Simulation summary

* SrRhBi2 in Immm, no. 71: r²SCAN+rVV10 cell volume per atom 27 Å3/atom
* Zn2Al2S5 in P21, no. 4: r2SCAN cell volume per atom 21 Å3/atom
* GaSiO3 in P-31m, no. 162: Boltzmann equation in r²SCAN fraction of the phonon thermal conductivity carried by interband tunneling at 600 K (r2SCAN BTE) 3.53 %, ratio of κ_L in the most conductive direction to that in the least conductive at 600 K (Boltzmann transport, r²SCAN) 1.59, smallest principal value of the lattice thermal conductivity tensor at 600 K from the Boltzmann transport equation with r²SCAN 12.31 W/mK, average phonon linewidth-to-frequency ratio at 600 K from the Boltzmann transport equation with r2SCAN 1.76 %, κ_l,avg at T = 600 K (r²SCAN) 17.12 W/mK
* CdSnSbP in I212121, no. 24: r2SCAN bulk elastic modulus 51 GPa
* AgZn2BO4 in I-42m, no. 121: r²SCANh cell volume per atom 10 Å3/atom
* Cu2CdSiTeS3 in Pmn21, no. 31, temperature: 300: r2SCAN c-axis lattice thermal conductivity at 300 K from the Boltzmann transport equation with r2SCAN 2.94 W/mK
* SrAl9ZrO15(BO3) in P63/m: HSE06 calculated bandgap energy 7.2 eV
* Fe6CoGe in P4/mmm, no. 123, (001) facet: r2SCAN γ_surf 2.0 J/m²
* stannite Cu2ZnSiTe4 in I-42m, no. 121: Boltzmann equation in r²SCAN fraction of the phonon thermal conductivity carried by interband tunneling at 300 K (r2SCAN BTE) 1.37 %, ratio of κ_L in the most conductive direction to that in the least conductive at 300 K (Boltzmann transport, r²SCAN) 1.27, smallest principal value of the lattice thermal conductivity tensor at 300 K from the Boltzmann transport equation with r²SCAN 7.32 W/mK, r2SCAN average phonon linewidth-to-frequency ratio at 300 K 1.0 %, κ_l,avg at T = 300 K (r²SCAN) 8.63 W/mK
* CuAu-ordered In0.5Ga0.5P: HSE06 calculated smallest direct band-gap energy E_g,dir 1.82 eV [observed: In0.5Ga0.5P (alloy, F-43m): band gap 1.92 eV (298 K, totally disordered alloy, near 1:1 Ga:In)]
* TlZrF5 in P21/c: r²SCAN+rVV10 ρ_calc 6.35 g/cc, decomposition energy ΔE_d (compound minus competing phases) -14 meV atom⁻¹, cohesive energy E_c 5.35 eV/atom [observed: density 6.12 g/cm³ (single crystal)]
* LiNbO3-type magnesium metastannate: TASK calculated bandgap energy 4.1 eV [observed: MgSnO3 (phase not stated): optical gap 3.38 eV (film, direct allowed, spray-deposited from 1:1 Mg:Sn solution, annealed at 500 C, Tauc plot)]
* Tm2MoO6 in C2/c, no. 15: HSE06 (remark: 4f levels left out) calculated smallest direct band-gap energy E_g,dir 3.54 eV
* LiInSiO4 olivine: Boltzmann equation in r²SCAN fraction of the phonon thermal conductivity carried by interband tunneling at 300 K (r2SCAN BTE) 10.53 %, ratio of κ_L in the most conductive direction to that in the least conductive at 300 K (Boltzmann transport, r²SCAN) 1.34, lowest directional κ_L at 300 K (r2SCAN) 3.31 W/mK, average phonon linewidth-to-frequency ratio at 300 K from the Boltzmann transport equation with r2SCAN 4.37 %, direction-averaged lattice contribution to the thermal conductivity at 300 K from Boltzmann transport theory at the r2SCAN level 3.91 W/mK
* Co2Si-type distrontium germanide: r2SCAN r2SCAN Boltzmann-transport lattice thermal conductivity κ_l along the best-conducting direction at 300 K 1.26 W/mK, relative increase in r²SCAN κ_lat at T = 300 K on removing phonon-isotope scattering 0.8 %
* Hf3O in R-3c: the Boltzmann equation for a metal (on r²SCAN's electron-phonon coupling, with PBEsol's spin-orbit correction) electron MFP at 300 K (r²SCAN, incl. SOC correction if any) 7.6 nm, phonon-limited electrical resistivity at 300 K (r2SCAN, including any spin-orbit correction) 52.85 micro-ohm cm, line resistivity at 8 nm linewidth and 300 K (square cross-section, r2SCAN with any spin-orbit coupling correction) 51.9 micro-ohm cm, r2SCAN Drude scattering time τ of electrons at 300 K, including any SOC correction 21.9 fs, electrical resistivity anisotropy ratio (max/min) 2.39, ρ_ph(300 K) along the most conductive axis 32.34 micro-ohm cm
* Ba3Sr4O7 in Immm, (010) surface: r2SCAN γ_surf 0.5 J/m²
* Pt3In7 in Im-3m, no. 229: PBEsol heat of formation -0.4 eV/atom
* Sc7Ni2Te2 in Imm2, no. 44: r2SCAN ρ_calc 4.81 g/cc, decomposition energy ΔE_d (compound minus competing phases) 4 meV atom⁻¹, cohesive energy E_c 4.50 eV/atom, density of states at the Fermi level 0.74 per eV per atom
* La12Ni6Pb in Im-3, (111) surface, no spin: r2SCAN WF 2.9 eV
* Ba2LaMn3O7 in Pmmm, no. 47: r²SCAN, Reuss's bound at 300 K Reuss bulk modulus K_R at 300 K (r2SCAN) 115.0 GPa
* Ce(AsO4)F in Pnma: r²SCAN+rVV10 bulk elastic modulus 99 GPa
* samarium sesquitelluride (Sm2Te3) in Pnma, no. 62: r2SCAN ρ_calc 7.10 g/cc, decomposition energy ΔE_d (compound minus competing phases) -59 meV atom⁻¹ [observed: density 7.31 g/cm³ (orthorhombic)]
* YSbSe3 in P21/m: r²SCAN+rVV10 magnetic moment 0.0 μB per atom
* wurtzite-kesterite copper zinc tin sulphide: r2SCAN bulk elastic modulus 76 GPa [observed: Cu2ZnSnS4 (ordered kesterite, I-4): bulk modulus 74 GPa (300 K, high-pressure powder XRD)]
* LaIr2Al2 in P4/nmm, no. 129: r2SCAN bulk elastic modulus 139 GPa
* SbPOF8 in P21/c, no. 14: BSE on r²SCAN linear dichroism in P K-edge XAS 1.08 Mb, Bethe-Salpeter exciton binding energy E_b of the first P 1s absorption peak 2.3 eV
* Fe4O5 in Cmcm, no. 63: r2SCAN ρ_calc 5.73 g/cc, decomposition energy ΔE_d (compound minus competing phases) 90 meV atom⁻¹, cohesive energy E_c 5.16 eV/atom, density of states at the Fermi level 0.23 per eV per atom
* Ba2Si5N8 in Pmn21: r²SCAN+rVV10 heat of formation -1.4 eV/atom
* SrZn7O8 in P3m1, no. 156, gap: HSE06, wavelength: 532, thickness: 500: r²SCAN with independent particles and HSE06's gap, at 532 nm n at 532 nm (for ħω < direct E_g) 2.07, double refraction at 532 nm (if that is longer than the direct-gap wavelength) 0.022
* Ba3GeO in Pnma: HSE06 calculated smallest direct band-gap energy E_g,dir 0.60 eV, calculated electronic band gap E_g with SOC included 0.59 eV [observed: optical gap 0.58 eV (at an unstated temperature, by diffuse reflectance, on a polycrystal), band gap 0.58 eV (orthorhombic inverse perovskite, ceramic, 300 K, diffuse reflectance)]
* CdSnAs2 in P-4m2: r²SCAN+rVV10 heat of formation -0.2 eV/atom [observed: CdSnAs2 (I-42d): formation enthalpy -60.7 kJ/mol]